Ba3Sr3P3ICl2 (Cm), -2.4% biaxial strain in the (001) plane by HSE06 hybrid DFT -> computed smallest direct gap 2.079 eV, energy relative to the unstrained cell 7.972 meV/atom, mean in-plane stress, positive in tension -1.568 GPa
CdGaAsSe (R3m) by WC (remark: doubtful: the gap is so narrow that the bands may be crossed or inverted) -> computed smallest direct gap 0.021 eV
RbSe (Immm) by DD-PBE0 -> computed smallest direct gap 3.547 eV
Rb2K3AgO2Te (Pmm2), +3% biaxial strain in the (100) plane by HSE06 hybrid DFT -> computed smallest direct gap 2.529 eV
wurtzite beryllium sulfide (P6_3mc) by QSGW -> computed smallest direct gap 7.191 eV
AlBN2 (Pmc2_1), ε_biax = -1.2% in the (100) plane by RS-DDH -> computed smallest direct gap 6.508 eV
Th2NAsO (P3m1), ε_biax = +1% in the (0001) plane by PBE0 -> computed smallest direct gap 2.493 eV
2H-MoTe2 (P63/mmc), -1% uniaxial strain along [11-20] by RS-DDH -> computed smallest direct gap 1.310 eV [measured: unstrained MoTe2 (P63/mmc): smallest direct gap = 1.03 eV (room-temperature photoluminescence)]
Ba4N2HI (R-3m), on the lattice of Ba4N2HBr by DSH -> computed smallest direct gap 2.640 eV
GaBNAs (P-6m2), ε_biax = -0.5% in the (0001) plane by HSE06+D3(BJ) -> computed smallest direct gap 0.612 eV
Ag2CdSiSe2Te2 (C2) by HISS+SOC -> computed smallest direct gap 1.524 eV, hole mass (harmonic mean over directions) 0.290 m_e
calcium indate (Cmcm), ε_biax = +1.5% in the (100) plane by HSE06 hybrid DFT -> computed smallest direct gap 3.232 eV, energy relative to the unstrained cell 5.764 meV/atom, mean in-plane stress, positive in tension 4.793 GPa [measured: unstrained CaIn2O4 (Pnma): band gap = 3.2 eV (powder, approximate, RuO2-loaded photocatalyst)]
ordered Sn0.125Ge0.25Si0.625 (R3m) by HSE06 hybrid DFT -> computed smallest direct gap 0.897 eV
CdSiF6 (Fm-3m) by HSE06 hybrid DFT -> computed smallest direct gap 7.397 eV, shear modulus (Hill average) 26.89 GPa, Young's modulus (Hill average) 72.60 GPa, elastic constant C11 179.2 GPa, elastic constant C12 31.32 GPa, elastic constant C44 11.47 GPa
BaLaAgS3 (Cmcm) by DD-RSH-CAM -> computed smallest direct gap 3.459 eV
ordered In0.2Ga0.8Sb (R3m) by HSE06 hybrid DFT -> computed smallest direct gap 0.407 eV
4H-ZnS (P63mc), +1% uniaxial strain along [0001], other dimensions held by DD-r2SCANH (remark: doubtful: the result may owe much to the strain of another method's geometry) -> computed smallest direct gap 3.670 eV [measured: unstrained ZnS (4H, P63mc): band gap = 3.85 eV]
tantalum pentoxide (Cmmm), ε_biax = +0.8% in the (010) plane by WC -> computed smallest direct gap 2.442 eV [measured: unstrained Ta2O5 (Amm2): band gap = 4.0 eV (powder, diffuse reflectance)]
bismuthinite (bismuth sulfide) (Pnma), under biaxial strain of +1.5% in the (100) plane, other dimensions fixed by sX-LDA -> computed smallest direct gap 1.728 eV [measured: Bi2S3 (Pnma): smallest direct gap = 1.7 eV (electrodeposited film)]
SrPb5Se6 (C2/m) by r2SCAN0 -> computed smallest direct gap 2.205 eV
K2MgSiS4 (I-42m) by GGA-PBEsol -> computed smallest direct gap 3.624 eV
ordered BeS0.5Te0.5 (I-42d), under biaxial strain of +3.6% in the (001) plane, other dimensions fixed by DD-RSH-CAM -> computed smallest direct gap 3.225 eV
Sc3Al2N5 (C2/m) by HISS -> computed smallest direct gap 3.358 eV
ordered Ga0.25Al0.75N (Cm) by ωB97X -> computed smallest direct gap 10.10 eV [measured: Ga0.25Al0.75N (alloy, wurtzite, P63mc): band gap = 5.25 eV (film, 300 K, deep-UV photoluminescence)]
LaZrTaO6 (P-31c), on the lattice of LaTiTaO6 by HSE06 hybrid DFT -> computed smallest direct gap 5.967 eV
low-cristobalite aluminum phosphate (C222_1) by DD-r2SCANH -> computed smallest direct gap 10.47 eV
Cu2CdSiS4 (Pmn21), -1.5% uniaxial strain along [010] by M05-2X -> computed smallest direct gap 5.031 eV [measured: unstrained Cu2CdSiS4 (Pmn21): band gap = 2.52 eV (powder, UV/Vis/NIR diffuse reflectance)]
RbLaTl2Br6 (R3) by EV93 -> computed smallest direct gap 3.283 eV
barium oxide (P6_3/mmc) by M06-SX -> computed smallest direct gap 3.245 eV [measured: BaO (NaCl type, Fm-3m): smallest direct gap = 3.98 eV (single crystal, 2 K, direct gap at X point)]
HfSnS4 (P3m1), ε_biax = -1.5% in the (0001) plane by rev-vdW-DF2 -> computed smallest direct gap 1.613 eV
beta-cristobalite SiO2 (I-42d), +1.6% biaxial strain in the (001) plane by HSE06 hybrid DFT -> computed smallest direct gap 7.484 eV, energy relative to the unstrained cell 0.735 meV/atom, mean in-plane stress, positive in tension 0.889 GPa [measured: unstrained SiO2 (P42/mnm): optical gap = 8.75 eV (single crystal, 290 K, optical absorption threshold)]
YKSe2 (P-3m1), constrained to the YAgSe2 lattice by r2SCANh -> computed smallest direct gap 3.347 eV